{"compound": "trigonal cesium hexafluorohafnate (Cs₂HfF₆)", "space_group": "No. 164", "method": "RPBE", "remark": "without LO-TO splitting", "ω_max(Γ) [cm-1]": 539}
{"compound": "full-Heusler Co₂TiSi", "method": "r2SCAN+rVV10", "magnetic moment [μB per atom]": 0.5, "lab value": "saturation moment per atom 0.49 μB (L2_1 Heusler, 5 K, SQUID magnetometry)"}